Computed values

With GGA-PBE, we obtain for Bᵢ× in trigonal CN₄Nb₄Ta in P3m1, trigonal (40 atoms per supercell) a density of states within about 0.4 eV of the Fermi energy of 0.162 states/eV per atom.
Calculations on V_O× (site 2 of 4) in rhombohedral AlCdInO₄ in R3m, rhombohedral (28 atoms per supercell) with GGA-PBEsol yield a calculated largest Eg near the Fermi energy of 0.299 eV and a calculated ε(lowest unoccupied) − ε(highest occupied) of 0.000 eV.
Calculations on V_N× in tetragonal CNTi₂ in P4/mmm, tetragonal (referenced to the elemental phases, 32 atoms per supercell, biaxial ε∥ = +1% in (001)) with GGA-PBEsol yield an E_form of 2.96 eV.
With r²SCAN, we obtain for the cuprite dicopper oxide (111) surface (film thickness 4.8 Å) an average nearest-neighbor distance of 1.831 Å, a slab thickness between the outermost nuclei of 3.892 Å and a shortest nearest-neighbor distance of 1.809 Å.
Calculations on hexagonal Au₂Sr in P6/mmm, hexagonal with GGA-PBE yield an average volume per atom of 26.2 A^3/atom. As measured, Au2Sr (Imma) has a volume of 24.15 Å³/atom (diffraction).
With LDA, we obtain for the (100) surface of AuCu in Pmmn (7.0 Å film) a calculated band gap of 0.00 eV.
With LDA, we obtain for the (100) surface of Ga2S3 in Imm2 (12.6 Å film) an average nearest-neighbor distance of 2.229 Å, a slab thickness between the outermost nuclei of 12.75 Å and a shortest nearest-neighbor distance of 2.179 Å.
With LDA, we obtain for the tetragonal CoNi₂Pt₃ (110) surface in P4/mmm, tetragonal (film thickness 7.5 Å) a net magnetization of 0.68 μB per atom.